crystal  space group  system  method  remark  result  observed
Li2Ti6O13  C2/m  Ta substituting for Ti (site 2 of 3), 1 in 12  WC  -  net spin moment of the cell 1 μB; largest spin moment on one atom 0.217 μB  -
BaAu2AlSn  #129  -  r2SCAN  -  volume 24.4 Å³ per atom  -
PtPd3Au2  #123  neutral platinum antisite on the gold site, 24-atom simulation cell, with respect to the elemental phases  r2SCAN+SOC  -  defect formation energy 0.23 eV  -
LaIrGe  P213  (001) surface, 12.9 Å film  HSEsol+SOC  doubtful: it includes the strain energy of another functional's geometry  surface energy 1.47 J/m²  -
Ni4ZnAl  #12  (1 0 0) facet, t_film = 7.6 Å  GAM  doubtful: it includes the strain energy of another functional's geometry  surface energy 2.08 J/m²  -
magnesium peroxide  #205  (1 1 0) facet, t_film = 5.1 Å  r2SCAN+D3(BJ)-ATM  -  calculated band gap 2.61 eV  MgO2 (Pa-3): optical gap 4.41 eV (nanostructure, UV-Vis absorption)
indium(III) chloride  -  sheet  HSE06  -  calculated widest gap near the Fermi level 5.398 eV; calculated gap between filled and empty levels 5.398 eV  -
V2MnBr6  C2/m  sheet, 1 layer  r2SCAN+rVV10  not the ground state  largest spin moment on one atom 4.621 μB  -
MgZnGa2Al2O8  #44  -  PBEsol  -  mean electronic relative permittivity 3.599; long-wavelength refractive index (mean over directions) 1.897  -
ZrTiZnGa  I-4m2  (100) surface, 8.3 Å film  r2SCAN  -  calculated band gap 0.00 eV  -
PbTe2  #205  (0 0 1) facet, t_film = 15.3 Å  PBEsol  -  electron affinity 3.83 eV  -
nickel aluminate  #141  lead substitutional on aluminum, substituted fraction x = 1/8  r2SCAN  doubtful: the run may have ended in a false, metastable or unconverged electronic or spin state  substitution energy 6.75 eV  -
Cu8Sb  #139  -  r2SCAN  -  volume 12.7 Å³ per atom  -
Co2Fe3Ni3  #99  -  PBEsol  -  volume 10.7 Å³ per atom  -
thallium oxychloride  #59  sheet, 1L  rVV10  -  electron affinity 6.80 eV  -
Y2C3N6  #12  arsenic substitutional on nitrogen (site 2 of 3), 16.7% As doping  HSE06  -  lattice constant a 17.97 Å; lattice constant b 3.788 Å; lattice constant c 5.259 Å; mean distance from the doped site to its nearest neighbour 1.792 Å; change in volume per atom 26.54 %  -
PdCuAu6  I4/mmm  -  r2SCAN  doubtful: the k-mesh, or the interpolation on it, may be too coarse  lattice constant a 3.996 Å; lattice constant c 16.57 Å  -
Ba2Sr6Ca  #12  (0 0 1) facet, t_film = 11.9 Å  r2SCAN  -  density of states within about 0.2 eV of the Fermi level 1.544 states/eV per atom  -
InAlSe2  #9  (0 1 0) facet, t_film = 13.0 Å  LDA  -  ionization potential 5.06 eV  -
1T-palladium ditelluride  -  hafnium substitutional on palladium, substituted fraction x = 1/9  HSE12  -  density of states within about 0.4 eV of the Fermi level 0.321 states/eV per atom  -
Ru4NiSi5  #12  (1 0 0) facet, t_film = 5.9 Å  LDA  doubtful: it includes the strain energy of another functional's geometry  surface energy 2.01 J/m²  -
La2ZnVO6  #148  (11-20) facet, t_film = 5.6 Å  r2SCAN+D3(BJ)  -  electron affinity 2.69 eV  -
Ca2Pd6Sb  #12  -  PBEsol  without LO-TO splitting  top optical phonon 263 cm⁻¹  -
K2SBr3Cl3  #42  -  WC  -  energy of mixing from K2SCl6 and K2SBr6 in the Fm-3m structure 5.210 meV/atom  -
Al8Ge  #139  -  r2SCAN  doubtful  density of states within about 0.4 eV of the Fermi level 0.412 states/eV per atom  -
LiHg2AlSe4  #82  neutral native aluminum interstitial, 40-atom simulation cell, with respect to the elemental phases  HSE06  doubtful: it includes the strain energy of another functional's geometry  defect formation energy 1.85 eV  -
Ti2Pd2In  -  (100) film, ~11 Å thick, indexed on the ordered crystal's axes, outermost Pd replaced by Pt  PBEsol  -  calculated band gap 0.00 eV  -
cadmium iodide  -  sheet  SCAN+rVV10  -  ionization potential 6.68 eV  -
MgIn8  #139  tin substitutional on magnesium, substituted fraction x = 1/4  r2SCAN+D3(BJ)-ATM  doubtful  substitution energy 0.27 eV  -
LaRhPdSi2  I-4m2  (100) surface, 8.3 Å film  AM05  -  density of states within about 0.2 eV of the Fermi level 0.504 states/eV per atom  -
Y2CS  R-3m  N substituting for C, 1 in 7  r2SCAN  -  lattice constant a 3.705 Å; lattice constant c 18.99 Å; mean distance from the doped site to its 6 nearest neighbours 2.524 Å; change in volume per atom -1.170 %  -
NdNi2B2C  #139  neutral vacancy on the neodymium sublattice, cell size N_atoms = 30  r2SCAN  doubtful: the cells may be in different spin or electronic states, so their differences needn't come from the stated change  density of states within about 0.4 eV of the Fermi level 0.443 states/eV per atom; spin polarisation near the Fermi level 36.20 %  -